DFT results

SnCl₂ (stannous chloride) (space group C2/m, #12), sheet, 1 layer | r2SCAN+rVV10 (remark: doubtful: the cells may differ in a second way, such as a distortion that only some of them made, so their differences needn't come from the stated change) | ionization energy: 6.50 eV; vs lab value: SnCl2 (Pnma): ionisation energy = 6.6 eV (film, UPS)
U2Co2Sn (space group P4/mbm), (100) surface, 3.6 Å film | optPBE-vdW | density of states within about 0.2 eV of the Fermi level: 2.035 states/eV per atom | spin polarisation near the Fermi level: 62.84 % | largest spin moment on one atom: 2.404 μB
ordered IrIn₀.₂Ga₀.₈ (space group P4/mmm, #123) | HSE06 hybrid DFT | calculated band gap: 0.00 eV
alpha-sodium monouranate(100), 5.7 Å film | PBEsol+U+D3(BJ) | electron affinity: 2.64 eV
Zr3IrRhAuZn3 (space group P3), Cd substituting for Zn, 1 in 9 | r2SCAN+SOC | density of states within about 0.4 eV of the Fermi level: 0.575 states/eV per atom
AgAlO₂ (silver aluminate) (space group Pna2₁, #33), Ru substitutional on Ag, 1 in 8 | DFT (PBEsol) (remark: doubtful: the moment doesn't fit the electron count, so bands are partly filled on this k-mesh) | calculated gap between filled and empty levels: 0.000 eV
ordered Ga₀.₇₅Al₀.₂₅Se (space group P3m1, #156), As substitutional on Se (site 5 of 8), 1 in 24 | r2SCAN+D3(BJ) | substitution energy: 1.60 eV
Rh₂Ni₂Cu₃ (space group C2/m, #12) | DFT (PBEsol) | density of states within about 0.4 eV of the Fermi level: 1.036 states/eV per atom | spin polarisation near the Fermi level: -31.11 % | largest spin moment on one atom: 0.741 μB